DFT results

Compound & Symmetry & Case & Functional & Remark & Result & experimental value \\
\hline
filled skutterudite LaRu4Sb12 & - & - & r2SCAN, corrected for spin-orbit coupling & - & ΔE_f -0.41 eV/atom & - \\
strontium gallium oxide (SrGa2O4) & #14 & - & revPBE+D3 & of the electrons alone, at long wavelengths & index of refraction 1.84; refractive index anisotropy (Δn) 0.0456 & - \\
La2O2(SO4) & #15 & - & optB88-vdW & - & length of lattice vector a 14.401 angstrom; b lattice parameter 4.295 angstrom; lattice constant c 8.405 angstrom; β angle 107.10 ° & a = 14.349, b = 4.285, c = 8.386 Å (powder, neutron and X-ray diffraction, on the paper's own axes) \\
molybdenum germanide (Mo5Ge3) & #193 & - & OFR2 & - & total magnetic moment per atom 0.00 Bohr magnetons per atom & - \\
Cd4As2I3 & #205 & - & OFR2 & - & length of lattice vector a 12.987 angstrom & a = 12.993 Å (single crystal, X-ray diffraction) \\
L12 CrPt3 & Pm-3m & - & AM05 & - & length of lattice vector a 3.854 angstrom & a = 3.873 Å (diffraction) \\
antifluorite Na2S & Fm-3m & - & BLYP & - & length of lattice vector a 6.624 angstrom & a = 6.526 Å (antifluorite) \\
tungsten boride (W5B21) & #176 & - & rVV10 & - & length of lattice vector a 9.009 angstrom; lattice constant c 6.407 angstrom & - \\
intermetallic Re2Al & #139 & - & BEEF-vdW & - & volume per atom 14.5 Å³/atom & - \\
mcconnellite (CuCrO2) & - & - & HSE06+D3 & - & maximum phonon frequency at Γ with the non-analytical term correction 801 1/cm & - \\
AgIO3 & #29 & - & r²SCAN & - & E_coh 2.86 eV/atom & - \\
Cu3SbSe4 & #121 & - & r2SCANh & - & G (polycrystalline average) 27.0 GPa; polycrystalline elastic modulus E 71.3 GPa; polycrystalline Poisson's ratio ν 0.319; c11 87.2 GPa; c12 55.2 GPa; c13 54.7 GPa & shear modulus 19 GPa (298 K), Young's modulus 53 GPa (298 K), Poisson's ratio 0.3 (polycrystal, 96.6% dense, 295 K, from measured sound velocities) \\
Cs2In2(Te4O10)(TeO3)2 & P-1 & on the r2SCAN structure & QSGW & - & calculated minimum vertical gap between the valence and conduction bands 6.39 eV & - \\
intermetallic ScAu & #221 & - & r2SCAN+rVV10, corrected for spin-orbit coupling & - & ΔE_f -0.88 eV/atom & formation enthalpy -152 kJ/mol \\
rutile-type CrO2 & - & - & RPBE & - & local spin moment on Cr 1.80 Bohr magnetons & - \\
hexagonal ReB2 & - & - & r²SCAN & - & volume per atom 9.1 Å³/atom & volume 9.08 Å³/atom (diffraction) \\
corundum-type Mg4Ta2O9 & #165 & - & r2SCANh & the highest polar mode's & TO phonon wavenumber at the Brillouin zone centre 778 1/cm & - \\
FeSO4 & Pnma & - & vdW-DF-cx & - & length of lattice vector a 8.729 angstrom; b lattice parameter 6.716 angstrom; lattice constant c 4.798 angstrom & a = 8.704, b = 6.801, c = 4.787 Å (293 K, diffraction, on the paper's own axes) \\
Ba3V2O8 & R-3m & - & PBE+U & the highest polar mode's & TO phonon wavenumber at the Brillouin zone centre 840 1/cm & - \\
B2 HfRu & #221 & - & PBE+D3 & - & length of lattice vector a 3.219 angstrom & a = 3.233 Å (diffraction) \\
RbPSe6 & #29 & - & optB86b-vdW & - & calculated energy gap 1.62 eV & - \\
zircon-type CeVO4 & - & - & r2SCAN+D3 & - & G (polycrystalline average) 37.8 GPa; polycrystalline elastic modulus E 102 GPa; polycrystalline Poisson's ratio ν 0.348; c11 204 GPa; c12 29.1 GPa; c13 69.4 GPa & - \\
intermetallic NbCo3 & #186 & - & revPBE & - & volume per atom 12.6 Å³/atom & - \\
titanite-type CaSi2O5 & C2/c & - & rVV10 & - & length of lattice vector a 6.417 angstrom; b lattice parameter 8.497 angstrom; lattice constant c 6.616 angstrom; β angle 113.23 ° & a = 6.342 Å (single crystal, single-crystal X-ray diffraction at room pressure, on the paper's own axes) \\
barium indium oxide (BaIn2O4) & #14 & single point on the r2SCAN geometry & G0W0 from HSE06 & - & calculated minimum vertical gap between the valence and conduction bands 3.49 eV & band gap 2.8 eV (monoclinic, powder, diffuse reflectance) \\
γ-Bi2WO6 & - & single point on the r2SCAN geometry & evGW0 & - & calculated minimum vertical gap between the valence and conduction bands 3.92 eV & - \\
Hg3AsS4Br & #186 & single point on the r2SCAN geometry & r2SCAN0 & - & calculated energy gap 3.23 eV & band gap 2.43 eV (optical absorption) \\
zinc tungsten oxide (ZnWO4) & #13 & - & r²SCAN & - & calculated energy gap 3.26 eV & - \\
MoI2 & Cmce & - & r2SCAN+rVV10 & - & length of lattice vector a 15.826 angstrom; b lattice parameter 12.637 angstrom; lattice constant c 12.634 angstrom & a = 15.803, b = 12.562, c = 12.562 Å (diffraction, on the paper's own axes) \\
barium terbium niobium oxide (Ba2TbNbO6) & #87 & - & r2SCAN+D3 & - & length of lattice vector a 5.955 angstrom; lattice constant c 8.500 angstrom & a = 5.984, c = 8.482 Å (diffraction) \\
distorted inverse spinel LiCuVO4 & - & - & r2SCAN+D4 & - & volume per atom 10.0 Å³/atom & volume 10.26 Å³/atom (diffraction) \\
scheelite-type LiGdF4 & - & - & revPBE+D3 & of the electrons alone, at long wavelengths & index of refraction 1.55; refractive index anisotropy (Δn) 0.0462 & - \\